Calculated properties

CoCu (#187); SevenNet-0 (machine-learned potential); lowest optical phonon at the zone centre (negative if imaginary) 105.9 cm⁻¹
TiSiC2 (P3m1); PET-OMat-S (machine-learned potential); lowest optical phonon at the zone centre (negative if imaginary) 60.58 cm⁻¹
ZrTi3O8 (Cmmm), +3% shear strain between [100] and [010]; rigid-ion Morse (force field); lowest optical phonon at the zone centre (negative if imaginary) 201.5 cm⁻¹
magnesium silicon nitride (MgSiN$_2$) (#160); PET-OMat-S (machine-learned potential); lowest optical phonon at the zone centre (negative if imaginary) 203.7 cm⁻¹
Swarts reagent (SbF$_3$) (#221); DFT (PBE); lowest optical phonon at the zone centre (negative if imaginary) -252.0 cm⁻¹
L10 iron platinum (#123), (001)-plane biaxial strain: +0.5%; PET-OMat-S (machine-learned potential); lowest optical phonon at the zone centre (negative if imaginary) 182.9 cm⁻¹
SrTi$_2$ZrO$_6$ (#155); SevenNet-l3i5 (machine-learned potential); lowest optical phonon at the zone centre (negative if imaginary) -197.3 cm⁻¹
half-Heusler TiCoSb (F-43m), at 2 GPa; DFT (PBEsol); lowest optical phonon at the zone centre (negative if imaginary) 243.7 cm⁻¹
rutile TiO2 (P42/mnm), +2% uniaxial strain along [001], other dimensions held; MACE-MPA-0 (machine-learned potential); lowest optical phonon at the zone centre (negative if imaginary) -174.6 cm⁻¹
titanium orthosilicate (TiSiO$_4$) (#65), at the lattice parameters of SnSiO$_4$; DFT (PBE); lowest optical phonon at the zone centre (negative if imaginary) -160.3 cm⁻¹
ordered GaP$_{0.625}$As$_{0.375}$ (#6); SevenNet-0+D3(BJ) (machine-learned potential); lowest optical phonon at the zone centre (negative if imaginary) 72.39 cm⁻¹
CuAlSSe (#160), (11$\bar{2}$0)-plane biaxial strain: -0.75%; PET-MAD-S 1.6 (machine-learned potential); lowest optical phonon at the zone centre (negative if imaginary) 59.84 cm⁻¹
CdHgTe2 (P3m1); DFT (PBEsol); lowest optical phonon at the zone centre (negative if imaginary) 21.19 cm⁻¹
Mg2CdZn2Te5 (Imm2); MACE-MPA-0 (machine-learned potential); lowest optical phonon at the zone centre (negative if imaginary) 31.11 cm⁻¹
ordered Nb$_{0.5}$Ta$_{0.5}$C (#123), at the lattice parameters of VTaC$_2$; r2SCAN meta-GGA; lowest optical phonon at the zone centre (negative if imaginary) 200.7 cm⁻¹
WSnS4 (P-6m2); PBE+D3(BJ); lowest optical phonon at the zone centre (negative if imaginary) 31.46 cm⁻¹
ZnHgSeTe (P3m1); Stillinger-Weber (force field); lowest optical phonon at the zone centre (negative if imaginary) 56.52 cm⁻¹
AlCl₃, nanosheet, +1% equibiaxial in-plane strain; DFT (PBEsol); lowest optical phonon at the zone centre (negative if imaginary) 105.9 cm⁻¹
ordered W$_{0.5}$Mo$_{0.5}$S$_2$, free-standing 2D crystal, at the lattice parameters of WMoSe$_4$; DFT (PBEsol); lowest optical phonon at the zone centre (negative if imaginary) 133.1 cm⁻¹
GaAlSbBi (#156), (0001)-plane biaxial strain: -0.75%; DFT (PBE); lowest optical phonon at the zone centre (negative if imaginary) 31.91 cm⁻¹
cubic spinel trigermanium tetranitride; DFT (PBE); lowest optical phonon at the zone centre (negative if imaginary) 144.3 cm⁻¹; mean electronic relative permittivity 7.079; long-wavelength refractive index (mean over directions) 2.661; birefringence (extraordinary less ordinary index) 0.000 [observed: refractive index 2.4 (Brillouin scattering combined with laser ultrasonics)]
rhombohedral BaTiO3 (R3m), +4.5% biaxial strain in the (0001) plane; DFT (PBEsol); lowest optical phonon at the zone centre (negative if imaginary) 120.7 cm⁻¹; mean electronic relative permittivity 5.433; long-wavelength refractive index (mean over directions) 2.331; birefringence (extraordinary less ordinary index) -0.203 [observed: BaTiO3 (phase not stated): size of the birefringence 0.061 (single crystal, at 546 nm, melt-grown, ferroelectric phase); unstrained BaTiO3 (P4mm): electronic permittivity 5.8 (from n squared); unstrained BaTiO3 (cubic): refractive index 2.42 (single crystal, above 130 C)]
CdZnAsI (R3m), -3% biaxial strain in the (0001) plane; DFT (PBEsol); lowest optical phonon at the zone centre (negative if imaginary) 35.20 cm⁻¹
SrPtSb (#187); r2SCAN meta-GGA; lowest optical phonon at the zone centre (negative if imaginary) 74.81 cm⁻¹
w-BN (P63mc), -2.25% biaxial strain in the (0001) plane; DFT (PBEsol); lowest optical phonon at the zone centre (negative if imaginary) 472.1 cm⁻¹
1T-titanium(IV) selenide; DFT-LDA; lowest optical phonon at the zone centre (negative if imaginary) 144.1 cm⁻¹
Mg$_5$Zn$_2$O$_7$ (#12), ε = +4.5% along [010], all other strain components zero; DFT (PBEsol); lowest optical phonon at the zone centre (negative if imaginary) 132.1 cm⁻¹; mean electronic relative permittivity 3.849; long-wavelength refractive index (mean over directions) 1.962
HfNbC$_2$ (#123), +1.6% (100) biaxial strain, out-of-plane dimension fixed; DFT (PBE); lowest optical phonon at the zone centre (negative if imaginary) 174.2 cm⁻¹
Cs$_2$YAsSe (#187), ε = +2.4% along [11$\bar{2}$0], all other strain components zero; DFT (PBEsol); lowest optical phonon at the zone centre (negative if imaginary) -30.44 cm⁻¹
NdNi₃C (Pm-3m); SevenNet-l3i5 (machine-learned potential); lowest optical phonon at the zone centre (negative if imaginary) -116.0 cm⁻¹
ordered Ga$_{0.25}$In$_{0.75}$N (#215); revPBE; lowest optical phonon at the zone centre (negative if imaginary) 109.2 cm⁻¹
LiHgP (#216), (111)-plane biaxial strain: +2%; PET-MAD-S 1.6+D3(BJ) (machine-learned potential); lowest optical phonon at the zone centre (negative if imaginary) 134.1 cm⁻¹